DFT results

VZrP (No. 62); PBEsol; density of states within about 0.4 eV of the Fermi level 0.506 states/eV per atom
HfSnTe4 (P-3m1); r²SCAN+rVV10; density of states within about 0.2 eV of the Fermi level 0.268 states/eV per atom
AgNO3 (R3m); GW (G0W0@PBE); computed band gap 4.21 eV
ordered Cd0.5Zn0.5Te (No. 160), -4.5% biaxial strain in the (0001) plane; PBEsol; strain normal to the (0001) plane 3.349 %
Hf3SnPb2O9 (No. 164); SevenNet-0 (machine-learned potential); volume 14.4 Å³/atom
ZnHgSTe (No. 156); Stillinger-Weber (force field); lowest optical phonon at the zone centre (negative if imaginary) 66.00 cm⁻¹
HfTiCN (No. 6), -0.8% uniaxial strain along [001]; LAK; density of states within about 0.4 eV of the Fermi level 0.281 states/eV per atom
VNb2TaO10 (No. 6), +1.2% uniaxial strain along [010]; HSE06; computed smallest direct gap 3.043 eV
Al3As2Sb (Imm2); PBEsol (remark: doubtful); static dielectric constant 12.4
Mg3Hg2S4Se (No. 160); PBEsol (remark: doubtful: the gap is so narrow that the bands may be inverted); mean electron effective mass 0.08 m_e
Al3In2NP4 (No. 160), at 6 GPa; GFN1-xTB (tight binding); volume 20.2 Å³/atom
TiHfMg4O8 (No. 17); r2SCAN (remark: doubtful); mean electron effective mass 5.25 m_e
Sc2LuAlO6 (P-6m2), at 6 GPa; LAK; mean electron effective mass 0.61 m_e
Al12Mo2NbTa (No. 47), +1.5% biaxial strain in the (001) plane; r2SCAN; lattice constant a 3.848 Å; lattice constant b 7.775 Å; lattice constant c 8.349 Å; density 5.249 g/cm³; mean distance to the nearest neighbour 2.723 Å; shortest distance from Mo to its first shell of neighbours 2.662 Å
ordered Zn0.8Hg0.2S (No. 119); LDA; mean electron effective mass 0.15 m_e
ferroelectric SnPS3; r2SCAN (remark: doubtful: it includes the strain energy of another functional's geometry); formation energy -0.44 eV/atom
Sn3Sr2BaO9 (No. 123), +1.6% uniaxial strain along [110]; HSE06@PBE; computed smallest direct gap 3.393 eV
WMoN (R3m), at 1.5 GPa; PBEsol; change in volume -0.424 %
IrPdNi2Si4 (Pm); PBEsol; formation energy -0.63 eV/atom
TiSiC2 (No. 186), on the lattice of HfSiC2; PBE; computed band gap 1.21 eV
cubic ZrO2 (No. 225), at 6 GPa; RPBE; hole mass (harmonic mean over directions) 0.709 m_e
Al6Co5Pd (No. 12); MACE-MPA-0 (machine-learned potential); lowest optical phonon at the zone centre (negative if imaginary) 118.8 cm⁻¹
tetragonal perovskite TiBaO3; PBEsol+U (remark: doubtful; without LO-TO splitting); highest zone-center phonon frequency 478 cm-1; vs lab value: highest zone-centre phonon 520 cm⁻¹ (tetragonal perovskite, powder, 300 K, Raman spectroscopy)
SrMgHfTiO6 (Pmm2); r²SCANh; computed smallest direct gap 4.153 eV